DFT results

With r2SCAN+D4, we obtain for NaOsO3 (Pnma) a C33 of 271 GPa, a C44 of 73.1 GPa and a C66 of 79.9 GPa. Calculations on Ca5(BO3)3F (Cm, monoclinic) with rVV10 yield a theoretical energy band gap of 4.04 eV. Calculations on A15 V3Ir (Pm-3n, cubic) with vdW-DF2 yield a formation energy from the elements of -0.47 eV per atom. Calculations on CePt2 (Fd-3m) with GGA-PBE yield a unit-cell edge length a of 7.770 angstrom. Measurements on CePt2 (Fd-3m) find a = 7.73 Å (polycrystal, X-ray diffraction). Calculations on alpha-SrTa2O6 with r2SCAN0 yield a theoretical energy band gap of 5.99 eV. Measurements on it find a band gap of 4.4 eV (orthorhombic). Calculations on calcite-type VBO3 with BLYP yield an average volume per atom of 9.4 Å³ per atom. When it is measured, the volume is 8.64 Å³/atom (diffraction). Calculations on C14 Laves phase NbFe2 with BLYP yield a net magnetization of 0.33 Bohr magnetons per atom. With PBE+D3, we obtain for CdMoTeO6 (P-421m, tetragonal) (remark: D3 may have made this false) an average volume per atom of 14.2 Å³ per atom. Experimentally, it has a volume of 14.05 Å³/atom (diffraction). Calculations on fcc Cu with r²SCAN yield an average volume per atom of 11.4 Å³ per atom. Experiment gives it a volume of 11.81 Å³/atom (diffraction). With LDA, we obtain for CaSnO3 (Pnma) a formation energy from the elements of -2.61 eV per atom. Calculations on Ag3VO4 (C2/c, monoclinic) with vdW-DF3-opt2 yield an average volume per atom of 14.4 Å³ per atom. When it is measured, the volume is 14.55 Å³/atom (153 K, diffraction). Calculations on half-Heusler TiNiSn with MACE-MPA-0 (a learned potential that was trained on PBE), at its own relaxed structure and not DFT's yield a formation energy from the elements of -0.52 eV per atom. Calculations on yellow InCl with r2SCAN+rVV10 yield a theoretical energy band gap of 2.24 eV. With GGA-PBEsol, we obtain for CeSn3 (Pm-3m) (remark: in its own antiferromagnetic order) a net magnetization of 0.00 Bohr magnetons per atom. Calculations on α-SnSe (Pnma) with HSE06, corrected for spin-orbit coupling yield a theoretical energy band gap of 1.13 eV. In experiments on it, the band gap is 0.9 eV (orthorhombic GeS type). Calculations on Cs2ZnGe3Te8 (P212121) with RPBE (remark: it relaxed far from the starting structure) yield a formation energy from the elements of -0.45 eV per atom.